Simulation summary

DFT (LDA) gives Co2YB2 [I4/mmm] (lattice fixed to that of YCo2P2) a density of states within about 0.2 eV of the Fermi energy of 0.636 states/eV per atom.
rSCAN gives AgPd2Zn [Fm-3m] a theoretical band gap of 0.00 eV.
SevenNet-0 (machine-learned potential) predicts that Pb7S3SeTe3 [R3m] ((10-10) plane strained biaxially by -3%) has a mean atomic volume of 30.2 A^3/atom.
DFT-r2SCAN predicts that InV2O6 [C2/m] ((001) plane strained biaxially by +2.25%) has a mean atomic volume of 11.7 A^3/atom.
PET-OMat-S (machine-learned potential) gives Sn4RhIr [P4/mmm] (remark: without LO-TO splitting) a highest Γ-point phonon frequency of 167 cm⁻¹.
MS-B86bl gives WTiSi2C4 [P3m1] (P3m1 order with 40% unlike pairs) (remark: doubtful: it includes the strain energy of another functional's geometry) an energy measured from that of the P3m1 ordering with an unlike-pair fraction of 20% of 65.76 meV per atom.
DFT-PBEsol predicts that Tl2TeCl4I2 [I4/m] has a mass density of 5.411 g/cm^3, a mean nearest-neighbour (NN) spacing of 2.800 Å, an a-axis lattice constant of 7.202 Å, a cell parameter along the c axis of 11.03 Å and a Tl-site bond length averaged over the 12 nearest neighbours of 3.729 Å.
WC gives Co2IrAl4 [R-3m] a density of states within about 0.2 eV of the Fermi energy of 0.602 states/eV per atom.
GAM predicts that Sc2SbTe [R-3m] has a minimum optical phonon frequency ω_min at the Γ point (imaginary modes negative) of 98.63 cm⁻¹.
r2SCAN+rVV10 predicts that Y2IrCu3 [R-3m] (on the lattice of Y2IrNi3) has a theoretical band gap of 0.00 eV.
DFT-r2SCAN predicts that Y2SeO6 [I-42m] ((110) plane strained biaxially by -2%) has a strain energy per atom of 9.684 meV per atom and an average in-plane stress (tensile positive) of -5.561 GPa.
DFT-HSE06 predicts that Al6Rh2NiCo2Ru [Pmm2] has a mean atomic volume of 12.3 A^3/atom.
DFT-r2SCAN predicts that RuSr2LiO6 [I4/m] has a formation energy per atom of -2.08 eV/atom.
PET-OMAD-S (machine-learned potential) predicts that Ti6CdSn [Pmm2] has a mean atomic volume of 17.3 A^3/atom.
DFT-r2SCAN gives Ge7Si6C3 [R3m] (at 3 GPa) a mean atomic volume of 17.0 A^3/atom.
Measurements on ZnO (wurtzite, P63mc) find a hole mass of 0.59 m_e. r2SCAN+D3(BJ) gives zinc oxide [P3m1] a hole conductivity effective mass (directional harmonic mean) of 0.575 m_0.
r2SCAN+rVV10 gives Ag2Se [P-3m1] a density of states within about 0.2 eV of the Fermi energy of 0.172 states/eV per atom.
rev-vdW-DF2 predicts that Si6C5Sn [P3m1] has a formation energy per atom of 0.45 eV/atom.
PET-OMAD-S (machine-learned potential) gives Bi4In2CaBa [Imma] a bulk modulus K of 36 GPa.
DFT-PBEsol gives NbTa4CrSi6 [P2/m] a bulk modulus K of 148 GPa.
mBEEF gives Sn3SeTe5 [P3m1] a density of states within about 0.2 eV of the Fermi energy of 0.542 states/eV per atom.
rigid-ion Morse (force field) gives SnGe3O8 [C2/m] (-1% axial strain in the [100] direction) a strain energy per atom of 0.902 meV per atom and a σ_uniaxial (tensile > 0) of -2.883 GPa.
When C7H10N2O2 (P-1) at ambient pressure is measured, the volume is 9.08 Å³/atom (diffraction). r2SCAN+rVV10 gives C7H10N2O2 [P-1] (at 2 gigapascals) a mean atomic volume of 7.4 A^3/atom.
PET-OMAD-S (machine-learned potential) gives Sn3VN [C2/m] (remark: doubtful: the cells may differ in a second way, such as a distortion that only some of them made, so their differences needn't come from the stated change) a formation energy per atom of -0.05 eV/atom.
DFT-PBEsol predicts that Ru2CrY2 [Immm] has a Debye temperature ΘD from the average sound velocity of 284.2 K.
MACE-MPA-0 (machine-learned potential) predicts that MnPd2In [I4/mmm] (remark: doubtful: it relaxed to a cell whose proportions differ from the given one's by over 8%) has a bulk modulus K of 128 GPa.
optPBE-vdW gives GaIn3Mg2O8 [R-3m] a theoretical band gap of 2.15 eV.
DFT-PBEsol gives Ni5Pd [C2/m] (ferromagnetic order) an a-axis lattice constant of 10.77 Å, a cell length b of 2.537 Å, a cell parameter along the c axis of 5.038 Å, a mass density of 9.914 g/cm^3, a mean nearest-neighbour (NN) spacing of 2.452 Å and a conventional unit cell angle β of 103.4 deg.
PET-OMat-S (machine-learned potential) gives a sheet of TaSSe (+3% uniaxial strain along a shortest lattice vector) a strain energy per atom of 5.950 meV per atom and a uniaxial stress (tension positive) of 1.911 N/m.
MACE-MPA-0 (machine-learned potential) predicts that Na2BaSiS3Se [P1] has a mean atomic volume of 25.9 A^3/atom.
r2SCAN+rVV10 gives CH3SnNO [Pnma] a formation energy per atom of -0.15 eV/atom.
DFT-HSE06 gives Ag2Cs4PAs [Amm2] ((100) plane strained biaxially by +0.8%) a theoretical band gap of 1.66 eV.